First-principles data

compound & space group & case & functional & mean atomic volume [Å³ per atom] & measured \\
\hline
In3Cu5O4 & Cm & at 4.5 GPa & PBEsol & 14.7 & - \\
FeO & R-3m & - & PBEsol & 9.2 & volume = 10.04 Å³/atom (12 K, diffraction) \\
zinc blende HgSe & - & - & r2SCAN & 29.7 & volume = 28.15 Å³/atom (diffraction) \\
ordered CuAl0.5Ga0.5O2 & P-3m1 & - & LDA & 10.2 & - \\
LaPb2TaO6 & R-3 & R-3 order with 64% unlike pairs & MACE-MPA-0 (machine-learned potential) & 16.2 & - \\
CSi2 & P3m1 & - & LDA & 12.4 & - \\
PbNbO3 & Pm-3m & - & SevenNet-l3i5 (machine-learned potential) & 14.0 & - \\
Hf2Zr2VN5 & R-3m & - & PBEsol & 11.0 & - \\